DFT (r2SCAN) gives Sn2Si2CGe3 in R3m a volume of 22.1 Å³ per atom.
AM05 gives BaPbPI in Pmm2 a volume of 47.3 Å³ per atom.
PET-OMat-S (machine-learned potential) predicts that CeCo2Ge2 in I4/mmm has a volume of 16.5 Å³ per atom.
PET-MAD-S 1.6 (machine-learned potential) gives ordered Cd$_{0.625}$Hg$_{0.375}$S$_{0.875}$Se$_{0.125}$ in R3m a volume of 26.1 Å³ per atom.
SevenNet-0 (machine-learned potential) gives Sn$_3$STe$_2$ in P$\bar{3}$m1 (+1% uniaxial strain along [0001]) a volume of 30.1 Å³ per atom.
DFT (PBE) predicts that Pd$_3$GaBiS$_2$ in R$\bar{3}$m (+3% biaxial strain in the (10-10) plane) has a volume of 20.0 Å³ per atom.
DFT (PBEsol) predicts that Mo$_5$B$_2$Si (T2) (at 5 GPa) has a volume of 12.2 Å³ per atom. In experiments on Mo5B2Si (I4/mcm) at ambient pressure, the volume is 12.46 Å³/atom (diffraction).
PBE+D3(BJ) gives ordered CdSe$_{0.5}$Te$_{0.5}$ in P$\bar{4}$m2 a volume of 31.8 Å³ per atom.
PET-OMat-S (machine-learned potential) predicts that ordered Ga$_{0.5}$Al$_{0.5}$Sb in Ima2 has a volume of 30.1 Å³ per atom.
SevenNet-0 (machine-learned potential) gives ordered Hf$_{0.5}$Ti$_{0.5}$O$_2$ in Cmmm a volume of 11.7 Å³ per atom.
LAK gives ordered BaSe$_{0.75}$S$_{0.25}$ in Pm$\bar{3}$m a volume of 36.9 Å³ per atom.
DFT (r2SCAN) predicts that ZnTe in P6$_4$22 has a volume of 25.7 Å³ per atom. Experimentally, ZnTe (F-43m) has a volume of 28.22 Å³/atom (diffraction).
DFT (r2SCAN) gives Mg$_2$In$_2$O$_5$ in P6$_3$/mmc (-1% biaxial strain in the (11-20) plane) a volume of 12.8 Å³ per atom.
PET-OMat-S (machine-learned potential) predicts that In$_2$NSb in R$\bar{3}$m (remark: doubtful: it relaxed to a cell whose proportions differ from the given one's by over 8%) has a volume of 20.6 Å³ per atom.
PET-MAD-S 1.6 (machine-learned potential) gives CuPt-ordered In$_{0.5}$Ga$_{0.5}$Sb in R3m a volume of 32.0 Å³ per atom.
MACE-MPA-0 (machine-learned potential) predicts that ordered ZnSn$_{0.5}$Ge$_{0.5}$O$_3$ in R3 (+2.25% biaxial strain in the (0001) plane) has a volume of 11.5 Å³ per atom.
DFT (PBEsol) predicts that rhombohedral MgGeTi2O6 in #146 (biaxial ε∥ = -3%, (11-20) plane) has a volume of 10.5 Å³ per atom.
DFT (PBE) gives Mg2Ni2Sn in P4/mbm a volume of 16.9 Å³ per atom.
EAM (force field) predicts that Cu2AuAg in Pmm2 (-0.5% biaxial strain in the (001) plane) has a volume of 14.7 Å³ per atom.
DFT (PBEsol) predicts that GaInO$_3$ in R$\bar{3}$ has a volume of 11.1 Å³ per atom. As measured, GaInO3 (P63/mmc) has a volume of 11.42 Å³/atom (diffraction).
DFT (PBE) gives ordered In$_{1.5}$Al$_{0.5}$PN in Ima2 a volume of 19.4 Å³ per atom.
DFT (PBEsol) predicts that ordered Ba$_{0.5}$Sr$_{0.5}$ZrO$_3$ in P4/mmm (P4/mmm order with 67% unlike pairs) has a volume of 14.4 Å³ per atom.
DFT (r2SCAN) gives RbCdF$_3$ in Pm$\bar{3}$m a volume of 17.2 Å³ per atom.
DFT-LDA gives anatase-type SnO$_2$ in I4$_1$/amd a volume of 13.5 Å³ per atom. As measured, SnO2 (P42/mnm) has a volume of 11.91 Å³/atom (diffraction).